With DFT-r2SCAN, we obtain for Sr8Pa3IrF44 (P1) (no spin) a D_calc of 4.80 g/cm^3 and an E_coh of 4.70 eV atom⁻¹.

With r2SCAN+rVV10, we obtain for Pb3Te2Se (P-3m1) a modulus of rigidity of 29 GPa and a Young modulus of 71 GPa.

Calculations on triclinic Au8 Br8 Cs8 I15 Mn1 (P1) with HSEsol yield a theoretical energy gap of 0.00 eV.

With PBEsol, for its lowest face, we obtain for monoclinic Hf5 Mg1 N6 (C2/m) a γs of 1.66 J m⁻² and a Φ of 2.13 eV.

With r2SCAN+rVV10, we obtain for Al5Sb3Te3 (Pmm2) a bulk modulus B0 of 41 GPa.

Calculations on the (10-10) surface of hexagonal Al3 Ir1 (P63/mmc) (slab: large) with DFT-r2SCAN yield a r²SCAN adsorption energy of CO of -0.40 eV.

With band alignment in G0W0 (on r2SCAN's bands), we obtain for the (100) surface of cubic Al1 Er1 F6 (Fm-3m) (remark: about 0.9 eV less on a face of like energy; 4f levels left out) a quasiparticle ionisation energy (IE) from G_0W_0 of 14.81 eV and a depth of the G0W0 conduction band minimum below the vacuum level at the most stable surface of 2.52 eV.

With DFT-HSE06, we obtain for rhombohedral C1 O1 Sc2 (R-3m) a theoretical energy gap of 0.39 eV.

Calculations on orthorhombic perovskite LaInO3 with r2SCAN+rVV10 yield a bulk modulus B0 of 164 GPa.

Calculations on the (011) surface of monoclinic Mn3 O8 P2 (P21/c) with r2SCAN+rVV10 yield a valence band maximum below the vacuum level of 5.81 eV.

Experimentally, TaB (Cmcm) has a work function of 2.9 eV. With r2SCAN+rVV10, we obtain for the (111) surface of TaB (Cmcm) an E_vac − EF of 4.41 eV.

With DFT-r2SCAN, we obtain for the (112) surface of tetragonal Ca1 P3 Pd4 (P4/mmm) a surface formation energy of 0.83 J m⁻².

With DFT-r2SCAN, we obtain for orthorhombic Ag1 S1 Y3 (Pnma) a bulk modulus B0 of 67 GPa.

With DFT-r2SCAN, we obtain for a neutral N monovacancy (V_N) in hexagonal N1 Si3 Ta5 (P63/mcm) (N-rich regime) a ΔEf of 1.71 eV.

With DFT-r2SCAN, we obtain for a neutral O monovacancy (V_O) in trigonal Mg1 O5 Zn4 (P3m1) (O-rich regime) a ΔEf of 4.09 eV.

With r2SCAN+U, we obtain for monoclinic Mn1 O6 Sm2 Ti1 (P21/c) (remark: 4f levels left out) a theoretical energy gap of 2.17 eV.

With G0W0@r2SCAN (with r2SCAN's spin-orbit coupling added), we obtain for monoclinic Cd3 S1 Se2 (Cc) a theoretical direct QP gap (G₀W₀+SOC) of 1.81 eV and a theoretical offset of the smallest direct gap above the band gap in G0W0 with SOC of 0.00 eV.

With DFT-r2SCAN, we obtain for orthorhombic Ga3 Ni4 Tm2 (Cmce) a D_calc of 9.61 g/cm^3, a ΔE vs. competing phases of 37 meV/atom and a DOS at the Fermi level of 0.51 per eV per atom.

Calculations on monoclinic Ge16 O48 Sn7 W1 (C2) with DFT-r2SCAN yield a bulk modulus B0 of 74 GPa.

With DFT-HSE06, we obtain for orthorhombic O4 Pb2 Sn1 (Pbam) a theoretical direct gap Eg^dir of 3.29 eV.

In experiments on CeO2 (Fm-3m), the electronic permittivity is 5.31 (single crystal, transmissivity and reflectivity). Calculations on ceria (CeO2) (Fm-3m) with DFT-r2SCAN yield a r2SCAN high-frequency relative permittivity of 6.93.

Calculations on the (101) surface of orthorhombic Ni2 Si1 Y1 (Pnma) with DFT-r2SCAN yield a r²SCAN ΔE_ads(O) of -1.81 eV.

With r2SCAN+rVV10, we obtain for orthorhombic In1 Sn3 Y2 (Cmmm) a net magnetic moment μ of 0.00 μ_B/atom.

As measured, ZrO2 (monoclinic, P21/c) has a density of 5.7 g/cm³ and a cohesive energy of 7.63 eV per atom (atomization enthalpy at 298 K, thermochemical cycle). Calculations on monoclinic ZrO2 (NM calculation) with DFT-r2SCAN yield a D_calc of 5.78 g/cm^3 and an E_coh of 7.53 eV atom⁻¹.

With DFT-r2SCAN, we obtain for dilute-limit Cu incorporation in orthorhombic Au1 Ta5 (Cmmm) a copper heat of solution of 0.16 eV, an enthalpy of solution of Cu at saturation of 0.16 eV, a misfit volume of Cu of -5.4 Å3 and a ΔH_sol(saturation) − ΔH_sol(elemental reference) of 0.00 eV.

Calculations on the (100) surface of Ce3S4 (I-43d) with DFT-r2SCAN yield a surface formation energy of 0.74 J m⁻².

Calculations on WTc2Ru5 (Amm2) with DFT-r2SCAN yield a net magnetic moment μ of 0.00 μ_B/atom.

Calculations on tetragonal Ge1 Li15 Mg4 (P4/mmm) with r2SCAN+rVV10 (remark: the magnetic order is undecided) yield a net magnetic moment μ of 0.04 μ_B/atom.

Calculations on RbYO2 (R-3m) with DFT-r2SCAN yield a r2SCAN high-frequency relative permittivity of 3.44.

With vdW-DF-cx, we obtain for rhombohedral Ba1 Ga1 (R-3m) a net magnetic moment μ of 0.00 μ_B/atom.

With r2SCAN+rVV10, we obtain for monoclinic S1 Te1 Zn2 (Cm) a D_calc of 5.14 g/cm^3, a ΔE vs. competing phases of 49 meV/atom and an E_coh of 2.92 eV atom⁻¹.

Calculations on Th5Cu6 (Cmmm) with DFT-r2SCAN yield a D_calc of 10.70 g/cm^3, a ΔE vs. competing phases of 16 meV/atom, an E_coh of 4.96 eV atom⁻¹ and a DOS at the Fermi level of 0.86 per eV per atom.